| Compound | Space group | System | Functional | Remark | Result | experimental value |
|---|---|---|---|---|---|---|
| Pd2PTe3 | P-3m1 | - | GGA-PBEsol | without LO-TO splitting | highest phonon wavenumber at q = 0 (without LO–TO splitting) 240 cm^-1 | - |
| PbCO3 | Pmmn | - | SCAN | - | median optical transition energy 7.249 eV | - |
| BaSr2AlO4F | I4/mcm | biaxially strained by -1.6% in the (110) plane | GGA-PBEsol | - | conduction-band effective mass 1.23 m₀ | - |
| Si2GeSn | Pmm2 | - | GFN1-xTB (tight binding) | - | volume per atom 25 A^3/atom | - |
| Ir2CoNiAl4 | P4mm | - | PET-OMat-S (machine-learned potential) | - | single-crystal elastic constant C44 122.1 GPa; ν_VRH 0.276; longitudinal sound speed in the polycrystalline material 5.775 km s⁻¹; v_t (polycrystal) 3.211 km s⁻¹; elastic-constant Debye temperature T_D 455.1 K | - |
| Y2Sb | P4/nmm | - | PET-MAD-S 1.6 (machine-learned potential) | - | bulk modulus B 59 GPa | - |
| FePdNi | Imm2 | - | PET-OMat-S (machine-learned potential) | - | softest optical mode frequency at q = 0 (negative if unstable) 158.9 cm^-1 | - |
| Mg2MoO5 | Cmcm | - | GLLB-SC | - | harmonic mean of the directional hole effective masses 2.022 m₀ | - |
| ilmenite-type magnesium metagermanate | R-3 | [1-100] axis strained by -1.5%, remaining dimensions unchanged | mBJ | - | conduction-band effective mass 0.43 m₀ | - |
| Hf4WMn5 | P4/mmm | - | optPBE-vdW | - | N(E) within ~0.2 eV of E_F 0.995 states/eV per atom; max. atomic spin moment m_s 0.000 μ_B | - |
| ScPd2Li | Fm-3m | - | PET-MAD-S 1.6 (machine-learned potential) | - | volume per atom 16 A^3/atom | - |
| SiBi3O7 | C2221 | - | GGA-PBEsol | doubtful: the average over energy may be far from the value at the Fermi level itself, and can even change the other way | N(E) within ~0.4 eV of E_F 0.282 states/eV per atom | - |
| CsNa2TaSe3O | Cm | - | RS-DDH | - | calculated band gap 4.2 eV | - |
| TiMoSe2Te2 | P3m1 | +2.4% biaxial strain in the (0001) plane, other dimensions held | rev-vdW-DF2 | doubtful: the average over energy may be far from the value at the Fermi level itself, and can even change the other way | N(E) within ~0.2 eV of E_F 0.343 states/eV per atom | - |
| C6H10Cl4N4Pt | P-1 | - | r²SCAN+D3(BJ) | - | volume per atom 12 A^3/atom | volume 12.15 Å³/atom (293 K, diffraction) |
| Cu4In3Bi | Cm | - | HSE12 | doubtful: it includes the strain energy of another functional's geometry | ΔE relative to the Pmm2 configuration -9.624 meV per atom | - |
| RuTi2O6 | P312 | biaxially strained by +1.5% in the (0001) plane | TPSS | - | N(E) within ~0.2 eV of E_F 0.329 states/eV per atom; DOS spin polarization near E_F -91.04 %; max. atomic spin moment m_s 1.302 μ_B | - |
| CdScRhPt | F-43m | - | vdW-DF-C09 | - | volume per atom 16 A^3/atom | - |
| C4Cl4S3 | P-1 | biaxially strained by -1.5% in the (001) plane | PBE0 | - | calculated band gap 3.9 eV | - |
| Be8HfNb3 | Fmmm | - | PBEsol+SOC | - | N(E) within ~0.4 eV of E_F 0.417 states/eV per atom | - |
| LuInSn2 | P4/nmm | - | r²SCAN | - | length of lattice vector a 4.405 Å; unit-cell edge length c 10.13 Å; volumetric mass density 8.905 g/cm^3; avg. NN distance r_NN 3.121 Å; shortest Sn nearest-neighbour distance 3.115 Å; longest center-to-vertex distance in the Sn coordination polyhedron 3.487 Å | - |
| AlIn2N2P | Imm2 | - | MS2 | - | calculated E_g (direct) 0.177 eV | - |
| Mo4S3SeTe4 | P3m1 | +3% equibiaxial strain in (0001), other strain components zero | rev-vdW-DF2 | - | strain energy per atom 22.43 meV per atom; average in-plane stress (tensile positive) 5.311 GPa | - |
| In2Ga2GeO8 | C2/m | -1% biaxial strain in the (001) plane | GGA-PBEsol | - | conduction-band effective mass 0.24 m₀ | - |